First-principles data

tetragonal Sn2AgLi2 in I4_1/amd, no. 141 | r²SCAN | volume 21.0 Å³/atom
orthorhombic Pt2CoFe in Imm2, no. 44 | r²SCAN+rVV10 | volume 13.5 Å³/atom
monoclinic Cu3OsHo4 in Pm, no. 6 | r²SCAN | volume 20.9 Å³/atom
monoclinic CuSmS2 in P2_1/c, no. 14 | r²SCAN+rVV10 | volume 19.1 Å³/atom; vs lab value: volume = 19.28 Å³/atom (diffraction)
trigonal LaSbSiO6 in P312, no. 149 | r²SCAN | volume 12.6 Å³/atom
Cs4Ba3Mg10P10 in I4/mmm | LAK | volume 26.6 Å³/atom
monoclinic HfCaK2Se4 in P2/c, no. 13 | r²SCAN+rVV10 | volume 27.4 Å³/atom
trigonal HfZnS3 in P3m1, no. 156 | r²SCAN+rVV10 | volume 21.6 Å³/atom
AlHTe in Pca21 | HSE | volume 27.3 Å³/atom
tetragonal MoTaS in P4/nmm, no. 129 | GGA-PBE | volume 17.8 Å³/atom
triclinic Pt5C2O2Cl10 in P1, no. 1 | r²SCAN+D4 | volume 23.2 Å³/atom
orthorhombic CoVAs in Pnma, no. 62 | LDA | volume 12.0 Å³/atom
Cs2KScBr6 in Fm-3m | r²SCAN+rVV10 | volume 36.8 Å³/atom
orthorhombic GaMoB in Cmcm, no. 63 | r²SCAN | volume 11.6 Å³/atom
monoclinic LiAlS2O8 in C2, no. 5 | r²SCAN | volume 14.5 Å³/atom
triclinic MoScMn2O6 in P1, no. 1 | r²SCAN | volume 11.3 Å³/atom